When NaLiFe2Bi2 (P4mm) is calculated with MACE-MPA-0 (machine-learned potential) (remark: without LO-TO splitting), the ω$_{max}$(Γ) is 430 cm⁻¹.
When a sheet of GeSe (+1.5% biaxial strain in its plane) is calculated with PET-OMat-S (machine-learned potential) (remark: without LO-TO splitting), the ω$_{max}$(Γ) is 235 cm⁻¹.
In experiments on MgTiO3 (R-3), the highest zone-centre phonon is 714 cm⁻¹ (powder, 293 K, Raman spectroscopy). When tetragonal MgTiO$_{3}$ (P4mm) is calculated with GGA-PBEsol (remark: without LO-TO splitting), the ω$_{max}$(Γ) is 809 cm⁻¹.
When hexagonal AuCuSn$_{2}$ (P$\bar{6}$m2) is calculated with MACE-MPA-0 (machine-learned potential) (remark: without LO-TO splitting), the ω$_{max}$(Γ) is 203 cm⁻¹.
When orthorhombic TaNbAs$_{2}$ (Imm2) ((001) biaxial strain, ε = +1%) is calculated with r²SCAN (remark: without LO-TO splitting), the ω$_{max}$(Γ) is 260 cm⁻¹.
We ran MACE-MPA-0 (machine-learned potential) on Mn2GaAlIn2 (P4mm) (remark: not the ground state; without LO-TO splitting) and found that its ω$_{max}$(Γ) is 256 cm⁻¹.
When α-Ti is calculated with PET-OMat-S (machine-learned potential) (remark: without LO-TO splitting), the ω$_{max}$(Γ) is 241 cm⁻¹.
When LaYO3 (P3m1) is calculated with GGA-PBE (remark: without LO-TO splitting), the ω$_{max}$(Γ) is 479 cm⁻¹.